First-principles data

According to r2SCAN, MnIr3Al2 (P-3m1) (at p = 20 GPa) has a volume of 12.8 Å³/atom.
At the PBEsol level, KPb3 (R-3m) shows a volume of 31.8 Å³/atom.
At the SevenNet-0 (machine-learned potential) level, GeIrF6 (R-3) shows a volume of 12.9 Å³/atom.
According to PET-OMAD-S (machine-learned potential), Nb4Al (Fmmm) (uniaxial [001] strain of +1.5%) has a volume of 17.2 Å³/atom.
At the r²SCAN+D4 level, C6H4BrNO (P21) (at 4 GPa) shows a volume of 9.7 Å³/atom. When C6H4BrNO (P21) at ambient pressure is measured, the volume is 11.84 Å³/atom (100 K, diffraction).
According to r²SCAN+rVV10, PtNi4 (I4/mmm) has a volume of 11.5 Å³/atom.
At the PET-MAD-S 1.6 (machine-learned potential) level, MgSn2P2 (R-3m) shows a volume of 22.6 Å³/atom.
According to PBEsol, SrCaMg4Al4N8 (P1) has a volume of 12.1 Å³/atom.
At the LDA+U level, VNO2Cl6 (Cmmm) shows a volume of 18.4 Å³/atom.
According to HSE06, Sc3TiSn2N2 (P3m1) has a volume of 16.1 Å³/atom.
According to PBEsol, TlHF2 (P6_3/mmc) has a volume of 19.2 Å³/atom.
At the r²SCAN+rVV10 level, C4H5BrClN3 (P-1) (+3% biaxial strain in the (001) plane) shows a volume of 12.0 Å³/atom. When unstrained C4H5BrClN3 (P-1) is measured, the volume is 11.97 Å³/atom (158 K, diffraction).
According to r2SCAN, Zr3Ir (Pm-3n) has a volume of 19.7 Å³/atom. When Zr3Ir (I-42m) is measured, the volume is 20.59 Å³/atom (diffraction).
At the rMS-RPBEl level, Zr4NbN5 (R-3m) shows a volume of 11.8 Å³/atom.
At the PBEsol level, YScAl4N6 (Pm) (uniaxial [001] strain of +2.4%) shows a volume of 10.1 Å³/atom.
At the PBEsol level, hexagonal Laves phase YOs2 (+3.6% isotropic strain within the (0001) plane) shows a volume of 18.0 Å³/atom.
According to optPBE-vdW, Na2OsCl6 (R-3) (-0.5% isotropic strain within the (0001) plane) has a volume of 24.1 Å³/atom.
At the TM level, Ti2ZnGa (P4/mmm) shows a volume of 15.1 Å³/atom.
According to PBEsol, Mg2MnN3 (P-1) (-3% uniaxial strain along [001]) has a volume of 11.7 Å³/atom.
At the r2SCAN level, La2AgAuSn4 (Amm2) shows a volume of 25.9 Å³/atom.
According to r2SCAN, Sc4FeAl3 (P4/mmm) (+0.8% biaxial strain in the (001) plane) has a volume of 18.3 Å³/atom.
According to PBEsol, Cu4Ag2PdIn3Sn2 (Pm) has a volume of 19.0 Å³/atom.
According to r2SCAN, A15 Nb3Au (uniaxial [001] strain of +0.75%) has a volume of 17.8 Å³/atom. In experiments on unstrained Nb3Au (Pm-3n), the volume is 17.73 Å³/atom (diffraction).
At the PET-OMat-S (machine-learned potential) level, Ti3In (Cmcm) shows a volume of 18.2 Å³/atom.